DFT results

We ran PBE+U on GdFe4Si2 (#136) and found that its E_form is -0.42 eV per atom. In the lab, unstrained CaSe (Fm-3m) shows a static permittivity of 7.8. When rock-salt calcium selenide (+3.38% shear strain between [001] and [110]) is calculated with PBEsol, the ε(0) is 12.0. We ran LDA on Co3SeSn2S (#160) and found that its total magnetic moment per atom is 0.09 Bohr magnetons per atom. When CuBe4As3 (#187) is calculated with PBEsol, the E_form is 0.36 eV per atom. When SnPtTe4 (#156) is calculated with PBEsol (remark: doubtful: it includes the strain energy of another functional's geometry), the E_form is -0.28 eV per atom. We ran MACE-MPA-0 (machine-learned potential) on ZrMo2N3 (#12) and found that its bulk elastic modulus is 270 GPa. We ran PBEsol on Na2TaNbO6 (#123) (at 12 GPa) and found that its ΔH relative to Pmm2 is 1.51 meV/atom. When Ir (Fm-3m) at ambient pressure is measured, the volume is 14.15 Å³/atom (diffraction). When fcc iridium (at 3 GPa) is calculated with GFN1-xTB (tight binding), the volume per atom is 15.0 A^3/atom. When a sheet of InCl3 is calculated with PBEsol, the wavenumber of the lowest-lying optical phonon at the Brillouin zone centre (negative if imaginary) is 66.29 cm⁻¹. Experimentally, TiNiO3 (R-3) has an ordered moment of 2.25 μB (powder, for Ni, neutron diffraction). When ilmenite TiNiO3 is calculated with LDA, the maximum atom-resolved spin moment is 0.000 Bohr magnetons. We ran PBEsol on Li4NbO4 (#87) (+1% biaxial strain in the (001) plane) and found that its a-axis lattice constant is 7.706 Å, its c is 3.231 Å, its mass density is 3.196 g/cm^3, its average nearest-neighbour interatomic distance is 1.931 Å, its minimum first-shell coordination distance d_min of Li is 1.930 Å and its maximum first-shell Li–neighbour separation r_max is 2.048 Å. Experiment gives Ba2OTe (P4/nmm) a volume of 31.49 Å³/atom (200 K, diffraction). We ran SevenNet-0 (machine-learned potential) on Ba2OTe (P3m1) and found that its volume per atom is 41.5 A^3/atom. We ran rSCAN on CoPdSi4 (R-3m) and found that its computed bandgap energy is 0.00 eV. We ran rev-vdW-DF2 on ZnPbO2 (#99) (-3% uniaxial strain along [100], other dimensions held) and found that its energy relative to the unstrained structure is 5.953 meV/atom and its uniaxial stress (tension positive) is -3.575 GPa. When GaIn2Sb2As (#156) is calculated with optB86b-vdW, the D(E) averaged from about 0.2 eV below to about 0.2 eV above E_F is 0.102 states/eV per atom. We ran PBEsol on MgB2ZrO6 (#148) (-0.75% biaxial strain in the (0001) plane) (remark: doubtful) and found that its average electron effective mass is 2.42 m₀.